Computed values

With PBEsol, we obtain for strontium dialuminate (SrAl₄O₇) (C2/c) (-2% strain applied along the [010] axis) a mean atomic volume of 13.0 A^3/atom. When unstrained SrAl4O7 (C2/c) is measured, the volume is 13.03 Å³/atom (diffraction).
Calculations on MgPt₅ (Cmmm) (+0.75% strain applied along the [100] axis) with HISS yield a mean atomic volume of 15.0 A^3/atom.
Calculations on TaCu₂Ga₃ (P4/mmm) with r2SCAN yield a mean atomic volume of 14.4 A^3/atom.
Calculations on TiMo₂V (F4̄3m) with PBEsol yield a mean atomic volume of 14.7 A^3/atom.
With GFN1-xTB (tight binding), we obtain for VTiCN (R3m) (under 5 GPa pressure) a mean atomic volume of 8.6 A^3/atom.
Calculations on ordered ZnS₀.₄Te₀.₆ (R3m) with LDA yield a mean atomic volume of 23.4 A^3/atom.
Calculations on RuCuZnSn (F-43m) with r2SCAN yield a mean atomic volume of 14.8 A^3/atom.
Calculations on Mn₄Rh₄Bi₃Sb (P4̄3m) with r²SCAN+rVV10 yield a mean atomic volume of 19.8 A^3/atom.
Calculations on Ga₂TaAsO₈ (Cmmm) (-1.2% (010) biaxial strain) with HSE06 yield a mean atomic volume of 10.0 A^3/atom.
Calculations on Ti₃W₅ (Cmmm) with PET-OMat-S (machine-learned potential) yield a mean atomic volume of 16.0 A^3/atom.
With r2SCAN, we obtain for Mg3Zn3Se5Te (P3m1) a mean atomic volume of 25.5 A^3/atom.
Calculations on ordered Hf₀.₅Zr₀.₅Br₄ (P2) with rVV10 yield a mean atomic volume of 32.1 A^3/atom.